First-principles data

* Ag2PbTeS2 (space group Imm2): r2SCAN+rVV10 theoretical band gap Eg 0.0 eV
* CdSb2 (space group I4122): HSE06 with spin-orbit coupling theoretical band gap Eg 0.3 eV
* orthorhombic Li2PdO2 (lithium palladium oxide) (space group No. 71): DFT-HSE06 theoretical band gap Eg 3.2 eV
* Bi3SbS6 (space group Pmc21): HSE06 with spin-orbit coupling theoretical band gap Eg 1.4 eV
* orthorhombic strontium orthoplumbate (Sr2PbO4) (space group No. 55): DFT-HSE06 theoretical band gap Eg 2.6 eV [experiment: band gap = 1.75 eV (orthorhombic Pbam, powder, 300 K, UV-Vis diffuse reflectance)]
* cubic indium germanate: r2SCANh theoretical band gap Eg 3.0 eV [experiment: In2Ge2O7 (C2/m): band gap = 4.43 eV]
* orthorhombic InZnAsTe (space group No. 31): r2SCAN+rVV10 theoretical band gap Eg 0.8 eV
* orthorhombic CaLaAlO4 (calcium lanthanum aluminum oxide) (space group No. 63): DFT-r2SCAN theoretical band gap Eg 3.7 eV
* triclinic HfZr3O8 (hafnium zirconium oxide) (space group No. 1): DFT-HSE06 theoretical band gap Eg 5.5 eV
* trigonal Pb2CdBr6 (lead cadmium bromide) (space group No. 162): DFT-HSE06 theoretical band gap Eg 3.6 eV
* Sr3Ga2O6 (space group I4/mmm): DFT-HSE06 theoretical band gap Eg 2.8 eV
* cubic K4SrU3O12 (potassium strontium uranium oxide) (space group No. 229): DFT-HSE06 theoretical band gap Eg 4.0 eV
* tetragonal SnCdCuAgSe4 (space group No. 82): DFT-HSE06 theoretical band gap Eg 0.6 eV
* Li32Ta31WO64 (space group Cm): DFT-HSE06 theoretical band gap Eg 1.8 eV
* monoclinic Cd24Be5SnSe30 (cadmium beryllium tin selenide) (space group No. 5): HSEsol theoretical band gap Eg 1.0 eV
* orthorhombic InGa3N4 (indium gallium nitride) (space group No. 31): DFT-HSE06 theoretical band gap Eg 2.4 eV [experiment: In0.25Ga0.75N (alloy, wurtzite, P63mc): band gap = 2.71 eV (film, spectroscopic ellipsometry)]